| crystal | space group | system | functional | cell volume per atom [Å³ per atom] | expt. |
|---|---|---|---|---|---|
| AgInSe2 | P3m1 | - | MACE-MPA-0 (machine-learned potential) | 29 | AgInSe2 (I-42d): volume = 27.00 Å³/atom (diffraction) |
| La2YFe3Si6 | C2/m | - | PBEsol | 17 | - |
| Cs2Na2SeTe | P4mm | - | PBEsol | 36 | - |
| YZrIr2Al | I-4m2 | [001] axis strained uniaxially by +1.2% | r2SCAN+SOC | 20 | - |
| LiAlTe2 | P3m1 | - | WC | 27 | - |
| InGaN2 | I-42d | - | MS1 | 13 | - |
| TiVAl2 | P4/mmm | - | PBEsol | 15 | - |
| Pb3HgSeTe3 | Amm2 | - | PBEsol | 32 | - |
| CaSrF2 | R-3m | - | r2SCAN | 22 | - |
| Ti2VMoC4 | R3m | - | r2SCAN | 10 | - |
| Hf2TaNbN4 | P3m1 | - | PBEsol | 11 | - |
| Cd3HgSb4As2P2 | Cm | - | MACE-MPA-0 (machine-learned potential) | 27 | - |
| ZrTi2Pd3Zn6 | Imm2 | - | PBEsol | 15 | - |
| Ra2LaAsO6 | Fm-3m | - | PET-MAD-S 1.6 (machine-learned potential) | 15 | - |
| Fe2Co | I4/mmm | P = 12 GPa | MACE-MPA-0 (machine-learned potential) | 11 | - |
| KNaAu2Se2 | Amm2 | - | r2SCAN | 28 | - |